Simulation summary

formula & symmetry & functional & volume per atom [Å^3/atom] & measured \\
\hline
VCr7 & #139 & DFT (r2SCAN) & 11.5 & - \\
Bi2Te2S & #12 & rVV10 & 32.8 & Bi2Te2S (R-3m): volume = 32.29 Å³/atom (diffraction) \\
Al2Ga2N2AsSb & #25 & PET-MAD-S 1.6 (machine-learned potential) & 17.7 & - \\
KC2N2Br & #12 & DFT (r2SCAN) & 23.3 & - \\